Calculated properties

| Formula | Space group | Case | observed | Theory | Remark | Result |
|---|---|---|---|---|---|---|
| YNbO4 | Cmmm | - | - | LDA | - | hole eff. mass (directional harmonic avg.) 2.034 mₑ |
| MnPd2O6 | P-31m | - | - | MS2 | - | net magnetization 0.33 μ_B/atom |
| MgLiCuSnS4 | I-4 | - | - | PBEsol | - | polycrystalline longitudinal elastic wave velocity vl 4.892 km s⁻¹; polycrystalline transverse sound velocity 2.458 km s⁻¹; Debye characteristic temperature from elastic data 297.7 K |
| Zn2Ge2P3Bi | C2 | - | - | r2SCAN+SOC | - | enthalpy of formation -0.11 eV atom⁻¹ |
| V2MoRu | Fm-3m | - | - | r2SCAN+SOC | - | enthalpy of formation -0.31 eV atom⁻¹ |
| AgCu2AsTe4 | I-42m | (001) in-plane biaxial strain of +1.6% | - | r2SCAN | - | a 6.260 Å; cell parameter along the c axis 11.55 Å; calculated density 6.017 g cm⁻³; average nearest-neighbour interatomic distance 2.605 Å; minimum first-shell distance around Te 2.563 Å; d_max from Te to its first coordination shell 2.791 Å |
| MgCdZn3S5 | R3m | - | - | r2SCAN | - | enthalpy of formation -1.07 eV atom⁻¹ |
| orpiment (As2S3) | - | - | volume = 23.14 Å³/atom (diffraction) | rVV10 | - | average volume per atom 24.0 Å³ per atom |
| ZnHg5Se2Te4 | Cm | at 2 gigapascals | - | HISS | - | calculated direct gap Eg,dir 0.365 eV |
| AgZrZn2 | Amm2 | - | - | BEEF-vdW | - | average volume per atom 17.9 Å³ per atom |
| B2Si3GeP2 | C2 | - | - | PBEsol | doubtful | conduction-band effective mass 0.32 mₑ |
| TaNbCuAl3 | R3m | +2% [1-100] uniaxial strain, lateral dimensions fixed | - | PET-MAD-S 1.6 (machine-learned potential) | - | strain energy 5.362 meV/atom; tension-positive uniaxial stress 5.591 GPa |
| MgYCu2Ga2 | P-3m1 | - | - | PBEsol | - | B0 89 GPa |
| LiFeCl4 | I-4 | - | - | PBEsol | - | average volume per atom 27.0 Å³ per atom |
| SrLaCu2Sb2 | P-3m1 | - | - | r2SCAN | - | enthalpy of formation -0.88 eV atom⁻¹ |
| Ba2Cu2Cd2S5 | C2/m | - | - | PBEsol | - | average volume per atom 22.1 Å³ per atom |
| CoPtAl2 | Pmc21 | - | - | r2SCAN | - | calculated density 9.457 g cm⁻³; average nearest-neighbour interatomic distance 2.433 Å; a 4.032 Å; unit-cell parameter b 5.168 Å; cell parameter along the c axis 5.191 Å; avg. NN distance at the Pt site (11 neighbors) 2.645 Å |
| HfNbC2 | Pmmn | - | - | HSE06 | - | D(E) averaged from about 0.2 eV below to about 0.2 eV above EF 0.242 states/eV per atom |
| RbGeH2 | C2 | - | - | LDA | - | enthalpy of formation -0.21 eV atom⁻¹ |
| Cu3ScIn2O6 | C2/m | - | - | PBEsol | doubtful: it relaxed to a cell whose proportions differ from the given one's by over 8% | average volume per atom 13.4 Å³ per atom |
| Rb2AuBr | Cmcm | on the lattice of Rb2AuCl | - | HSE06 | - | calculated direct gap Eg,dir 0.795 eV |
| Pb2AlTaO6 | Fm-3m | at 6 gigapascals | - | r2SCAN | - | average volume per atom 11.7 Å³ per atom |
| RbAu | Fm-3m | - | - | LDA | - | calculated Eg 1.75 eV |
| SrCa3Cu | Pm-3m | - | - | PBEsol | without LO-TO splitting | maximum zone-center phonon frequency (no LO-TO splitting) 204 cm-1 |